crystal & symmetry & system & functional & result & lab value \\
\hline
CsK$_2$InCl$_4$ & P2/m & - & DD-RSH-CAM & calculated smallest direct gap 6.042 eV & - \\
4H-zinc monosulfide & - & at 7.5 GPa & r2SCAN meta-GGA & calculated smallest direct gap 3.136 eV & ZnS (4H, P63mc) at ambient pressure: band gap 3.85 eV \\
FrYTe$_2$ & P6$_3$/mmc & - & HSE06 hybrid DFT & calculated smallest direct gap 2.498 eV; hole mass (harmonic mean over directions) 0.441 m_e & - \\
KRbTl2O2 & Cm & -2.4% biaxial strain in the (010) plane, other dimensions held & r2SCAN+D3(BJ) & calculated smallest direct gap 2.142 eV & - \\
MgGe$_2$O$_5$ & Cmcm & - & HSE06 hybrid DFT & calculated smallest direct gap 4.566 eV & - \\
AgAlS$_2$ (silver thioaluminate) & P3m1 & +1.5% biaxial strain in the (11-20) plane, other dimensions held & HSE06 hybrid DFT & calculated smallest direct gap 2.930 eV & unstrained AgAlS2 (I-42d): band gap 3.13 eV (single crystal, room-temperature gap) \\
Ba4Sb2O & I4mm & on the lattice of Sr4Sb2O & HSE06 hybrid DFT & calculated smallest direct gap 0.762 eV & - \\
BeZnS2 & Pmc21 & - & HSE06 hybrid DFT & calculated smallest direct gap 4.447 eV & - \\
Ba3In2O6 & I4/mmm & +1% uniaxial strain along [110] & HSE06 hybrid DFT & calculated smallest direct gap 2.780 eV & - \\
PbZn2Te3 & Imm2 & - & DD-r2SCANH & calculated smallest direct gap 2.437 eV & - \\
4H-gallium monoselenide & - & - & r2SCAN0 & calculated smallest direct gap 2.747 eV & GaSe (P63mc): band gap 3.5 eV (film, 1 layer, 77 K, scanning tunnelling spectroscopy) \\
Zr$_3$GeO$_8$ & I$\bar{4}$2m & +2% biaxial strain in the (110) plane, other dimensions held & HSE12s & calculated smallest direct gap 6.122 eV & - \\
beta-Ga2O3 & C2/m & +2.4% biaxial strain in the (100) plane & B3PW91 & calculated smallest direct gap 4.291 eV & unstrained Ga2O3 (β, C2/m): smallest direct gap 4.9 eV (ARPES) \\
Sr$_2$HfO$_4$ & Pbam & - & MGGAC & calculated smallest direct gap 4.220 eV & - \\
MgZn$_2$SeTe$_2$ & Imm2 & on the lattice of CdZn2SeTe2 & DD-RSH-CAM & calculated smallest direct gap 2.830 eV & - \\
fluorite-type strontium dichloride & Fm$\bar{3}$m & +1.2% biaxial strain in the (111) plane & HSE06 hybrid DFT & calculated smallest direct gap 6.780 eV & unstrained SrCl2 (Fm-3m): band gap 7.5 eV \\
Ga2SiS & I-42d & - & HSE06 hybrid DFT & calculated smallest direct gap 2.269 eV & - \\
Ga2Al2As3Sb & C2 & - & HSE06 hybrid DFT & calculated smallest direct gap 1.522 eV & - \\
CuF$_3$ (copper trifluoride) & P6$_3$22 & -2% biaxial strain in the (10-10) plane & HSE06 hybrid DFT & calculated smallest direct gap 0.400 eV; energy relative to the unstrained cell -58.73 meV/atom; mean in-plane stress, positive in tension -1.504 GPa & - \\
Ag$_2$GeTe$_2$O & Cmc2$_1$ & - & HSEsol & calculated smallest direct gap 0.750 eV; hole mass (harmonic mean over directions) 0.531 m_e & - \\
LiGaCl$_4$ (lithium tetrachlorogallate) & I$\bar{4}$ & - & HSEsol & calculated smallest direct gap 6.400 eV & - \\
SrCaPCl & P3m1 & - & TPSSh & calculated smallest direct gap 2.773 eV & - \\
NaInSiF$_6$ & P312 & - & mTASK & calculated smallest direct gap 6.899 eV & - \\
wurtzite AlAs & P63mc & +2.4% uniaxial strain along [0001], other dimensions held & HSE06 hybrid DFT & calculated smallest direct gap 2.535 eV & unstrained AlAs (F-43m): smallest direct gap 2.9 eV (300 K) \\